Experiment gives V3N (phase not stated) a band gap of 0 eV (metallic, no gap). We ran HSE on V₃N (space group #187) and found that its calculated Eg is 0.00 eV.
Experiment gives unstrained ZrFe2 (MgCu2 type, Fd-3m) an ordered moment of 1.56 μB (for Fe). We ran GGA-PBEsol on C15 ZrFe₂ (-0.5% isotropic strain within the (001) plane) and found that its density of states within about 0.2 eV of the Fermi energy is 0.909 states/eV per atom, its spin polarization near the Fermi level is -18.99 %, its largest single-site spin moment (m_max) is 1.695 μ_B, its elastic strain energy is 0.572 meV atom⁻¹ and its average in-plane normal stress (+ tensile, − compressive) is -1.187 GPa.
We ran HSE06+BSE on C4H5N3O2 (space group P1) (-2% uniaxial strain along [010]) and found that its binding energy Eb of the lowest-energy direct exciton is 2.629 eV and its optical gap (lowest bright exciton) is 2.271 eV.
We ran r²SCAN on Sr₂LuAsO₆ (space group #12) and found that its conduction-band effective mass is 0.41 m0.
When ScTiCu (space group P-62m) is calculated with PET-OMat-S (machine-learned potential), the lowest ω_opt(Γ) (< 0 if imaginary) is 111.5 1/cm.
We ran HSE06+D3 on ZrPtSSe₃ (space group #8) and found that its Zr-site bond length averaged over the 6 nearest neighbours is 2.635 Å.
When K4NiPdS4 (space group C2/m) is calculated with MACE-MPA-0 (machine-learned potential), the mean atomic volume is 24.2 Å^3/atom.
Experiment gives unstrained Ge (Fd-3m) a volume of 22.64 Å³/atom (298 K, diffraction). We ran Tersoff (force field) on 4H-Ge (uniaxial [0001] strain of +2%) and found that its mean atomic volume is 22.9 Å^3/atom.
We ran vdW-DF2 on C₁₈Br₆ (space group #43) and found that its calculated Eg is 1.61 eV.
We ran HSE on In₄AlP₃Sb₂ (space group #44) (pressurized to 4 GPa) and found that its maximum first-shell bond length around phosphorus is 2.543 Å and its volume strain εV is -5.634 %.
We ran GGA-PBEsol on WTi₂S₆ (space group #162) and found that its density of states within about 0.2 eV of the Fermi energy is 0.627 states/eV per atom and its largest single-site spin moment (m_max) is 0.642 μ_B.
When ZnTiBr₆ (space group #225) is calculated with GGA-PBEsol (remark: doubtful), the hole effective mass mh* harmonically averaged over directions is 0.981 m0.
When IrTeBr (space group #160) is calculated with rVV10, the mean atomic volume is 26.6 Å^3/atom.
We ran OFR2 on Sc₂SbSe (space group #59) (remark: doubtful: it includes the strain energy of another functional's geometry) and found that its formation energy from the elements is -1.38 eV/atom.
When beta-GaS (space group P63/mmc) (+1.5% uniaxial strain along [11-20], other dimensions held) is calculated with r²SCAN+D3(BJ), the conduction-band effective mass is 0.45 m0.
When Pb₂BiTaO₆ (space group #123) is calculated with GGA-PBEsol, the density of states within about 0.2 eV of the Fermi energy is 0.196 states/eV per atom.